formula  space group  functional  remark  result  experiment
tetragonal potassium azide  -  DFT-HSE06  of the electrons alone, at long wavelengths  index of refraction 1.55; double refraction 0.217  size of the birefringence 0.14 (at 589 nm, approximate value)
chalcopyrite CGSe  -  DFT-r2SCAN  -  isotropic shear modulus 32.2 GPa; aggregate Young's modulus 83.8 GPa; C12 56.1 GPa; C13 56.8 GPa; C33 97.3 GPa; C66 44.4 GPa  -
orthorhombic ordered GaSn₀.₅Ge₀.₅S₃  Fdd2  r²SCANh  -  E_form -0.60 eV atom⁻¹  -
antifluorite dimagnesium germanide  -  vdW-DF-cx  -  E_form -0.30 eV atom⁻¹  formation enthalpy -115 kJ/mol (CaF2 type (C1), 298 K)
Ni3Si  Pm-3m  DFT-r2SCAN  -  E_form -0.44 eV atom⁻¹  formation enthalpy -149 kJ/mol (298 K)
C15 YFe₂  -  DFT-HSE06  -  cell volume per atom 17.9 Å3/atom  -
monoclinic lithium trihydrogen selenite  Pc  DFT (LDA)  -  cell volume per atom 9.8 Å3/atom  volume 10.82 Å³/atom (diffraction)
A15 Zr₃Au  Pm3̄n  HSE06, corrected for spin-orbit coupling  -  E_form -0.38 eV atom⁻¹  -